Computed values

We ran MS2 on anti-ReO3 tricopper nitride and found that its computed smallest direct gap is 0.736 eV. Measurements on Cu3N (cubic anti-ReO3, Pm-3m) find a smallest direct gap of 1.68 eV (film, 300 K, FTIR transmission and reflection).
We ran r²SCAN+D3(BJ) on Hg2Te2Se3S (space group Cm) (+0.75% biaxial strain in the (001) plane) and found that its computed smallest direct gap is 0.781 eV.
When In$_{2}$Ga$_{2}$AlN$_{5}$ (space group R3m) is calculated with r²SCAN+D3(BJ)+SOC, the computed smallest direct gap is 0.887 eV.
When Tl2HgSiSe4 (space group I-42m) (at 0.5 GPa) is calculated with PBEsol, the computed smallest direct gap is 0.590 eV.
When ordered CdBr$_{1.5}$Cl$_{1.5}$ (space group C2) (at 0.5 gigapascals) is calculated with HSE06, the computed smallest direct gap is 3.856 eV.
When Na2ZnSnSTe3 (space group Cm) (on the lattice of Ag2ZnSnSTe3) is calculated with HSE06, the computed smallest direct gap is 1.254 eV.
We ran HSE06 on Al$_{4}$NPAs$_{2}$ (space group P$\bar{4}$2m) (+1% (001) biaxial strain) and found that its computed smallest direct gap is 0.781 eV, its energy relative to the unstrained cell is 1.754 meV/atom and its mean in-plane stress, positive in tension is 1.512 GPa.
We ran B3PW91 on LiVO3 (space group Cm) and found that its computed smallest direct gap is 4.777 eV. Measurements on LiVO3 (C2/c) find a band gap of 3.1 eV (powder, 295 K, diffuse reflectance).
When Hf$_{2}$PtS$_{4}$Se$_{2}$ (space group P3m1) is calculated with TASK, the computed smallest direct gap is 1.794 eV.
We ran r²SCAN+D3(BJ) on lithium aluminum ditelluride (space group P$\bar{3}$m1) and found that its computed smallest direct gap is 1.696 eV.
When silicon monophosphide (space group P$\bar{3}$m1) (-1% (0001) biaxial strain) is calculated with rev-vdW-DF2, the computed smallest direct gap is 1.990 eV. In experiments on unstrained SiP (Cmc21), the band gap is 1.71 eV.
When SrCa$_{2}$Te$_{3}$ (space group P$\bar{3}$m1) is calculated with r²SCAN+D3(BJ), the computed smallest direct gap is 2.963 eV.
We ran r²SCAN on rhombohedral BeHgZn3S5 (space group R3m) and found that its computed smallest direct gap is 1.389 eV.
When Ga3Al3P4Bi2 (space group Pmm2) is calculated with TASK, the computed smallest direct gap is 0.961 eV.
We ran RS-DDH on SrZn$_{2}$O$_{3}$ (space group Immm) and found that its computed smallest direct gap is 4.115 eV.
We ran LDA on rutile tin(IV) oxide (+3.6% axial strain along [001] at fixed cross-section) and found that its computed smallest direct gap is 0.640 eV. In experiments on unstrained SnO2 (tetragonal, P42/mnm), the band gap is 3.6 eV.